First-principles data

According to GGA-PBEsol, rhombohedral InF3 (R-3c) has a volume of 15.2 Å³/atom. Experiment gives it a volume of 15.19 Å³/atom (diffraction).
According to r2SCANh, C14 Os2Y (P63/mmc) has a spin moment of Os of 0.26 μB.
According to GGA-PBE, beta-K3AlF6 (I4/m) has a lattice constant a of 13.559 Å and a lattice constant c of 8.736 Å.
At the BLYP, Reuss's bound, as under hydrostatic pressure level, portlandite (CaO2H2) shows a bulk modulus of 14 GPa. Measurements on it find a bulk modulus of 39.6 GPa (trigonal portlandite (brucite group), single crystal, Brillouin spectroscopy).
At the CAM-B3LYP level, Rh2S3 (Pbcn) (on the r2SCAN structure) shows a theoretical band gap of 3.67 eV. Experiment gives it a band gap of 0.8 eV (300 K, thermal activation).
According to PBE0, calcite-type GaBO3 (R-3c) has a volume of 8.6 Å³/atom. As measured, it has a volume of 8.53 Å³/atom (100 K, diffraction).
At the r2SCAN0 level, cubic TaTl3S4 (I-43m) shows a theoretical band gap of 4.18 eV. In experiments on it, the optical gap is 2.6 eV (optical transmittance edge).
At the r2SCANh level, PbO (P4/nmm) shows a theoretical least direct gap of 3.08 eV. When it is measured, the smallest direct gap is 2.84 eV (300 K, optical absorption).
At the r2SCAN+D4 level, Nb (Im-3m) shows an elastic constant C33 of 256 GPa, an elastic constant C44 of 12.4 GPa and an elastic constant C66 of 12.4 GPa. As measured, it has a C44 of 28.2 GPa (bcc, single crystal, 298 K).
According to r2SCAN-L, tetragonal Ga3Fe (P42/mnm) has a lattice constant a of 6.223 Å and a lattice constant c of 6.544 Å. In the lab, it shows a = 6.265, c = 6.557 Å (powder X-ray diffraction with Si internal standard).
According to AM05, rhombohedral CrF3 (R-3c) (remark: in its own antiferromagnetic order) has a net magnetic moment of 0.00 μB/atom.
At the r2SCAN+rVV10 level, inverse spinel Fe2NiO4 (Imma) shows a lattice constant a of 5.870 Å, a lattice constant b of 5.869 Å and a lattice constant c of 8.239 Å.
According to HSE, Sr2YNbO6 (P21/c) (remark: of the electrons alone, at long wavelengths) has a refractive index of 2.00 and a birefringence of 0.00923.
According to r²SCAN, monoclinic WO3 (P21/c) has a cohesive energy of 6.44 eV per atom. In experiments on it, the cohesive energy is 2439.8 kJ/mol (atomisation enthalpy at 298 K).
According to r²SCAN, PbFCl-type SrClF has a bulk modulus of 54 GPa. When it is measured, the bulk modulus is 53.7 GPa.
According to optB86b-vdW, hexagonal AlNb4C3 (P63/mmc) has a lattice constant a of 3.137 Å and a lattice constant c of 24.241 Å. Experiment gives it a = 3.123, c = 24.109 Å (413 MAX phase).
According to rVV10, B2 CsI has an elastic constant C33 of 27.3 GPa, an elastic constant C44 of 8.7 GPa and an elastic constant C66 of 8.7 GPa. In experiments on it, the C44 is 6.2 GPa (single crystal, 298 K, adiabatic).
At the r2SCANh level, beta-Ga2O3 (C2/m) shows an electronic permittivity of 3.60. In experiments on it, the electronic permittivity is 3.72 (square of refractive index).
According to DD-RSH-CAM with spin-orbit coupling, tetragonal Zn3P2S8 (P-4n2) (on the r2SCAN structure) has a theoretical band gap of 4.05 eV. Measurements on Zn3P2S8 (P-4n2) find a band gap of 3.12 eV (optical).
At the PBE0 level, CsCl-type LaAg (Pm-3m) shows a formation energy of -0.28 eV/atom.
According to r2SCAN0, α-AlH3 has a formation energy of -0.09 eV/atom. Experiment gives it a formation enthalpy of -12 kJ/mol (298 K, calorimetry).
According to B3LYP, gamma-CuI (F-43m) (remark: without LO-TO splitting) has a highest zone-center phonon frequency of 103 cm-1. When CuI (F-43m) is measured, the highest zone-centre phonon is 133 cm⁻¹ (single crystal, 80 K, Raman).
According to PBE+D3, Ca10Ge16B6O51 (Pba2) has a lattice constant a of 15.182 Å, a lattice constant b of 26.481 Å and a lattice constant c of 4.747 Å.
At the DD-RSH-CAM with spin-orbit coupling level, monoclinic CuP2 (P21/c) (on the r2SCAN structure) shows a theoretical band gap of 1.37 eV. Experiment gives it a band gap of 1.51 eV (optical absorption edge at room temperature).